With PBEsol, we obtain for PbSn<sub>3</sub>Si<sub>2</sub> (space group #44) a volume of 30.3 Å³/atom.

With PBEsol, we obtain for Al<sub>2</sub>In<sub>3</sub>As<sub>5</sub> (space group #160) (P = 4 GPa) a volume of 24.5 Å³/atom.

Calculations on ZrCaO<sub>3</sub> (space group #148) with r2SCAN yield a volume of 13.7 Å³/atom. When ZrCaO3 (Pm-3m) is measured, the volume is 12.99 Å³/atom (diffraction).

Calculations on K2Li2TiSe4 (space group C222) with MS-PBEl yield a volume of 28.8 Å³/atom.

Calculations on AlBNAs (space group R3m) (-1% biaxial strain in the (11-20) plane) with PBEsol yield a volume of 12.2 Å³/atom.

Calculations on K<sub>2</sub>HOCl (space group #11) (-1% strain applied along the [001] axis) with MACE-MPA-0 (machine-learned potential) yield a volume of 21.9 Å³/atom.

With LDA, we obtain for ZrRhAs (space group F-43m) a volume of 18.0 Å³/atom.

Calculations on Sc2CuAgSe4 (space group Cm) (at 3 GPa) with PBEsol yield a volume of 20.2 Å³/atom.

Calculations on baddeleyite-type NbNO (space group P21/c) (+0.5% biaxial strain in the (010) plane) with HSE06 yield a volume of 10.6 Å³/atom. Experimentally, unstrained NbNO (P21/c) has a volume of 10.65 Å³/atom (diffraction).

With PBEsol, we obtain for alpha-CoNaO<sub>2</sub> (ε<sub>biax</sub> = -1% in the (0001) plane) a volume of 9.2 Å³/atom.

Calculations on ScGe<sub>2</sub> (space group #63) (ε<sub>biax</sub> = +1% in the (001) plane) with HSE12s yield a volume of 18.6 Å³/atom.

With r2SCAN+SOC, we obtain for Pb<sub>2</sub>SiGe<sub>3</sub> (space group #8) a volume of 27.7 Å³/atom.